crystal; space group; case; method; remark; result; lab value
SnSiC2; No. 115; -; SevenNet-0 (machine-learned potential); -; V/N 13 Å³ per atom; -
SnGeSi2O8; No. 44; -; rSCAN; -; theoretical bandgap 3.3 eV; -
Ru4SnSi3; No. 146; on the lattice of Ru4GeSi3; r2SCAN; doubtful: the gap is so narrow that the bands may be crossed or inverted; theoretical direct band gap 0.246 eV; -
Se; No. 12; -; PBEsol; -; avg. Fermi velocity vF 5.999 10⁵ m/s; -
3C-SiC; No. 216; -3% biaxial strain in the (110) plane; GW (G₀W₀@PBE); -; theoretical bandgap 1.7 eV; unstrained SiC (3C, F-43m): band gap = 2.39 eV (298 K)
ZnCr2O4; No. 227; -1.2% biaxial strain in the (001) plane; r2SCANh; not the ground state; largest on-site spin moment 2.450 μB; -
rock-salt ZnO; -; +0.5% biaxial strain in the (001) plane; r2SCAN+D3(BJ)-ATM; -; V/N 10 Å³ per atom; unstrained ZnO (P63mc): volume = 11.90 Å³/atom (298 K, diffraction)
RbH; No. 225; on the lattice of KH; PBEsol; -; theoretical bandgap 2.5 eV; -
CoAg; No. 187; -1.2% uniaxial strain along [1-100]; PBEsol; -; average transverse strain 0.431 %; -
Ta2O5; No. 59; -1.5% biaxial strain in the (100) plane; PET-OMAD-S (machine-learned potential); -; V/N 14 Å³ per atom; unstrained Ta2O5 (Pmmm): volume = 12.73 Å³/atom (diffraction)
2H-Ag; -; -3% biaxial strain in the (0001) plane; PET-OMat-S (machine-learned potential); without LO-TO splitting; maximum zone-center phonon frequency (no LO-TO splitting) 158 cm-1; -
In6Se7; No. 11; +0.8% uniaxial strain along [010]; r2SCAN; -; "longest Se–neighbour distance in the first coordination sphere 3.154 Å; average transverse strain -0.251 %"; -